First-principles data

CoCu2Pt (100) (I-4m2, No. 119), 3.7 Å film / r2SCAN / calculated band gap 0.0 eV
wurtzite cadmium telluride (P63mc, No. 186), substitutional Co on the Cd site (Co_Cd), 1 in 18 / AK13 / net spin moment of the cell 3.003 μB / largest spin moment on one atom 2.420 μB
Ba2Rh (11-20) (P-3m1, No. 164), 6.6 Å film / BEEF-vdW / density of states within about 0.2 eV of the Fermi level 0.891 states/eV per atom
calcium stannate (R-3, No. 148), substitutional Bi on the Sn site (Bi_Sn), 1 in 8 / LC-ωPBE (remark: doubtful) / calculated widest gap near the Fermi level 6.015 eV; vs experimental value: undoped CaSnO3 (R-3): band gap = 4.4 eV (powder, optical absorption)
AgS2SeTa (Cmcm, No. 63) / PET-OMAD-S (machine-learned potential) / volume 19 Å³ per atom
CoNi (11-20) (P-6m2, No. 187), 4.9 Å film / BEEF-vdW / density of states within about 0.2 eV of the Fermi level 1.425 states/eV per atom / spin polarisation near the Fermi level -71.87 % / largest spin moment on one atom 1.924 μB
La13Zn2 (P-1, No. 2), substitutional Ga on the Zn site (Ga_Zn), 1 in 4 / r2SCAN / density of states within about 0.4 eV of the Fermi level 1.325 states/eV per atom
AlAsInP (P-4m2, No. 115), neutral Al on the P site (Al_P), 32-atom cell / r2SCAN / mean outward shift of the defect site's first shell of neighbours 0.128 Å / largest shift of a host atom 0.206 Å
AsIn3Sb2 (Cm, No. 8), neutral As on the Sb site (As_Sb) (next to 5 In and 1 Sb), 24-atom cell, from the pure elements / vdW-DF2 (remark: doubtful: it includes the strain energy of another functional's geometry) / formation energy -0.6 eV
LaAuGaAl2, (100) film, about 9 Å thick ({100} on the underlying tetragonal axes) / PBEsol / density of states within about 0.2 eV of the Fermi level 0.611 states/eV per atom
TaNb4Mn5 (P4/mmm), (101) surface, 11.9 Å film / HSE06 / work function 3.7 eV
HgTl2SnI4 (C2/m) / r2SCAN / volume 40 Å³ per atom
CsFS2Th (100) (P21/m, No. 11), 7.9 Å film / r2SCAN / surface energy 0.5 J/m²
NaLiReI6 (P312) / HSE06 (remark: not the ground state) / magnetic moment 0.3 μB per atom
Al3Co4GaHg4Rh4 (P-43m, No. 215) / SOGGA (remark: doubtful: it includes the strain energy of another functional's geometry) / formation energy -0.1 eV per atom
Mg9SrY2 (R-3m, No. 166), neutral Mg on the Y site (Mg_Y), 48-atom cell, from the pure elements / PBEsol / formation energy 0.3 eV
zinc hexafluorostannate (10-10) (R-3, No. 148), 7.6 Å film / WC / ionization energy 8.0 eV
C3HfZr2 (I4/mmm, No. 139) / HSE06 / calculated band gap 0.0 eV
HfSiO4 (I41/amd), Al substituting for Si, 16.7% Al / PBEsol (remark: doubtful) / net spin moment of the cell 0.353 μB / largest spin moment on one atom 0.037 μB
MgTe3Zn2 (P21, No. 4), substitutional Al on the Zn site (Al_Zn) (site 1 of 2), 1 in 8 / HSE06 / calculated widest gap near the Fermi level 2.239 eV / calculated gap between filled and empty levels 0.000 eV
MgPd4Sn2Y (11-20) (R-3m, No. 166), 9.2 Å film / PBEsol / surface energy 1.1 J/m²
PtS6SnTa (P1, No. 1) / optB88-vdW (remark: doubtful: the cell's symmetry or starting geometry may have kept it from a lower structure) / density of states within about 0.4 eV of the Fermi level 0.327 states/eV per atom
Au3GeLa (010) (Cm, No. 8), 13.0 Å film / HSE06 / work function 4.0 eV
CV2 (P-3m1), P substituting for C, 1 in 9 / PBEsol / density of states within about 0.4 eV of the Fermi level 0.661 states/eV per atom